CsCl-type SmRh: calculated and measured properties

Lattice constant a
- lab: 3.466 Å (CsCl type, 298 K)
- lab: 3.464 Å (diffraction)
- calculated, GGA-PBEsol: 3.417 Å

Volume
- lab: 20.82 Å³/atom (diffraction)
- calculated, OFR2: 20.55 Å³/atom
- calculated, GGA-PBE: 21.45 Å³/atom
- calculated, r²SCAN: 21.07 Å³/atom
- calculated, HSE: 21.8 Å³/atom
- calculated, GGA-PBEsol: 19.95 Å³/atom
- calculated, PET-OMat-S (machine-learned potential): 21.46 Å³/atom